With HSE, we obtain for the (101̄0) surface of trigonal Sr₂CdO₃ (P3̄m1) (15.4 Å film) (remark: doubtful: the cells may differ in a second way, such as a distortion that only some of them made, so their differences needn't come from the stated change) an electron affinity (EA) of 1.7 eV.
Calculations on the (100) surface of monoclinic Sc₄STe₅ (C2/m) (8.4 Å film) with GGA-PBEsol yield a work function φ of 4.7 eV.
With HSE, we obtain for hexagonal CaNi₂ (P6₃/mmc) a N(E) within ~0.4 eV of EF of 0.352 states/eV per atom.
With HSE03, we obtain for hexagonal KPbBi (P6₃mc) a computed band gap Eg of 0.3 eV.
With PET-OMat-S (machine-learned potential), we obtain for tetragonal Nb₃Ge₂ (P4/mbm) an isotropic shear modulus μ (Hill approximation) of 62.61 GPa, an E_Hill of 167.7 GPa, an elastic constant C11 of 226.2 GPa, an elastic constant C12 of 182.6 GPa, an elastic constant C13 of 127.1 GPa and an elastic constant C33 of 243.7 GPa.
Calculations on a neutral W vacancy in WTiSiGe3 (C2) (36-atom cell) with GGA-PBEsol yield a N(E) within ~0.4 eV of EF of 0.394 states/eV per atom.
Calculations on the (110) surface of tetragonal SrPbSe₂ (P4/mmm) (12.3 Å film) with r2SCAN+SOC yield an electron affinity (EA) of 3.4 eV.
Calculations on a substitutional Pb impurity at the Si site in cubic iron monosilicide (Pm3̄m) (1 in 16) with AM05 (remark: doubtful: the average over energy may be far from the value at the Fermi level itself, and can even change the other way) yield a N(E) within ~0.4 eV of EF of 0.549 states/eV per atom.
With HSE, we obtain for a substitutional Se impurity at the P site in orthorhombic Ga₆N₃P₂As (C222) (1 in 4) (remark: doubtful: it includes the strain energy of another functional's geometry) a substitution energy of 0.9 eV.
Calculations on triclinic Mg₇AgSi₄ (P1̄) (close pair) with HSEsol yield a N(E) within ~0.4 eV of EF of 0.223 states/eV per atom.
With r²SCAN, we obtain for rhombohedral titanium (R3̄m) a computed band gap Eg of 0.0 eV. Experimentally, Ti (P63/mmc) has a band gap of 0 eV (a metal, no gap).
With r²SCAN, we obtain for rhombohedral GeSi₆C (R3m) a N(E) within ~0.4 eV of EF of 0.043 states/eV per atom.
With HSE, we obtain for a neutral Mg vacancy (next to 7 Ag and 7 Mg) in Mg4Ag3 (R-3) (28-atom cell) a N(E) within ~0.4 eV of EF of 0.282 states/eV per atom.
Calculations on a neutral native Mg interstitial in tetragonal Mg₃Zr (P4/mmm) (32-atom cell, Zr-rich) with PET-MAD-S 1.6 (machine-learned potential) yield an E_form of 2.4 eV.
Calculations on orthorhombic Mn₅Al (Cmmm) with PBEsol+DMFT yield a largest long-lived d-shell local moment in the paramagnetic state of 2.644 Bohr magnetons and a maximum instantaneous local moment of a d shell of 3.037 Bohr magnetons.
With GGA-PBEsol, we obtain for a substitutional Mo impurity at the vanadium site in orthorhombic NiVO₄ (Imma) (1 in 6) (remark: doubtful) a substitution energy of 0.7 eV.
With HSE, we obtain for orthorhombic TiCu₂ (Cmcm) (remark: doubtful: it includes the strain energy of another functional's geometry) a heat of formation of -0.1 eV atom⁻¹.
With HSE, we obtain for the (112̄0) surface of trigonal MgBeZnTe₃ (P3m1) (6.4 Å film) an electron affinity (EA) of 3.5 eV.
Calculations on a free-standing 2D crystal of trigonal germanium monosulfide (P3m1) (1 layer) with LDA yield a computed band gap Eg of 2.5 eV. When GeS (Pnma) is measured, the band gap is 1.6 eV (nanostructure, 60 layers, absorption edge).
Calculations on Ta substituting for In in wurtzite InN (P63mc) (1 in 18) with HSE (remark: doubtful: it includes the strain energy of another functional's geometry) yield a substitution energy of -1.5 eV.
Calculations on the (101̄1) surface of trigonal MgBe₂N₂ (P3̄m1) (13.6 Å film) with r2SCAN+D3(BJ)-ATM yield an electron affinity (EA) of 0.9 eV.
Calculations on tetragonal YSc₂N₃ (P4/nmm) with MACE-MPA-0 (machine-learned potential) yield a heat of formation of -1.8 eV atom⁻¹.
With HSE, we obtain for tetragonal Sr₂MgRhO₆ (I4/m) (remark: not the ground state; doubtful) a computed band gap Eg of 0.7 eV.
With r²SCAN, we obtain for the (100) surface of PtAl3 (Pnma) (6.8 Å film) a surface energy per unit area of 1.3 J/m^2.
Calculations on a substitutional Fe impurity at the Ga site in tetragonal AuGa₂Se₄ (P4̄2m) (1 in 8) with r²SCAN yield a cell parameter a of 5.348 Å, a c lattice constant of 6.069 Å, a ⟨d⟩ from the doped site to its 4 NNs of 2.205 Å and a relative change in volume per atom of -1.008 %.
Calculations on the (110) surface of tetragonal MgTaIr₂ (P4/mmm) (4.2 Å film) with vdW-DF3-opt1 (remark: doubtful: it includes the strain energy of another functional's geometry) yield a surface energy per unit area of 2.2 J/m^2.
Calculations on the (11-20) surface of WTi2VC4 (R3m) (4.5 Å film) with r2SCAN+SOC (remark: doubtful: it includes the strain energy of another functional's geometry) yield a surface energy per unit area of 3.5 J/m^2.
Calculations on a substitutional Zr impurity at the Ti site in tetragonal TiCo₂Al₂ (I4/mmm) (1 in 5) with HSE (remark: doubtful: it relaxed to a cell whose proportions differ from the given one's by over 8%) yield a N(E) within ~0.4 eV of EF of 0.346 states/eV per atom, a near-EF spin polarization of -11.99 %, a total magnetization of the cell of 20.19 Bohr magnetons and a maximum spin magnetic moment on a single atom of 1.846 Bohr magnetons.
Calculations on the neutral Bi vacancy (next to 3 Bi and 3 Se) in trigonal SnBiSe (P3m1) (24-atom cell, from the pure elements) with r²SCAN (remark: doubtful: it includes the strain energy of another functional's geometry) yield an E_form of 1.1 eV.
Calculations on the neutral Se vacancy in orthorhombic Pb₅SSe₂Te₂ (Immm) (30-atom cell, from the pure elements) with MS1 (remark: doubtful: it includes the strain energy of another functional's geometry) yield an E_form of 2.2 eV.
Calculations on monoclinic Ti₃SnO₈ (P2) with HSE yield a computed max. energy gap near EF of 4.061 eV and a computed gap between the highest occupied and lowest unoccupied levels of 4.061 eV.
With MACE-MPA-0 (machine-learned potential), we obtain for the (10-11) surface of In6Sn7 (R-3m) (10.9 Å film) (remark: doubtful: the cells may differ in a second way, such as a distortion that only some of them made, so their differences needn't come from the stated change) a surface energy per unit area of 0.2 J/m^2.